{"compound": "ordered Hf₂Al₀.₅Ga₀.₅", "space_group": "P4/nbm", "method": "LDA (VWN)", "calculated E_g [eV]": 0.00}
{"compound": "NiPS₃", "space_group": "C2/m", "system": "-0.5% biaxial strain in the (001) plane", "method": "r2SCAN", "hole conductivity effective mass (directional harmonic mean) [mₑ]": 1.005, "maximum atom-resolved spin moment [μ_B]": 1.350, "measured": "unstrained NiPS3 (C2/m): ordered moment = 1.05 μB (for Ni, by neutron diffraction)"}
{"compound": "ordered Sn₀.₅Ge₀.₅S₀.₅Te₀.₅", "space_group": "R3m", "method": "HSE06@PBE", "calculated E_g [eV]": 0.66}
{"compound": "Al₂SiGeO₇", "space_group": "Cm", "method": "MACE-MPA-0+D3(BJ) (machine-learned potential)", "lowest zone-centre optic mode frequency (negative when imaginary) [1/cm]": 22.49}
{"compound": "Zr₅Mn₅Si₆", "space_group": "P31m", "method": "PBE", "mass density [g/cm3]": 5.921, "average nearest-neighbor distance ⟨d_NN⟩ [Å]": 2.522, "lattice parameter along the a axis [Å]": 7.398, "cell parameter along the c axis [Å]": 5.320, "Zr-site bond distance averaged over the first neighbor shell [Å]": 2.989}
{"compound": "Mg₂YPO₆", "space_group": "Cc", "system": "on the lattice of Mg2YVO6", "method": "PBE0", "calculated minimum direct band gap [eV]": 5.136}
{"compound": "L10 NiCu", "space_group": "P4/mmm", "method": "PBE", "atomic volume [Å³/atom]": 11.3}
{"compound": "ScZr₂C₃", "space_group": "I4/mmm", "system": "+4.5% biaxial strain in the (110) plane", "method": "LDA", "average DOS within approximately ±0.2 eV of the Fermi level [states/eV per atom]": 0.336, "E_strain [meV per atom]": 67.14, "mean in-plane stress (negative in compression) [GPa]": 17.91}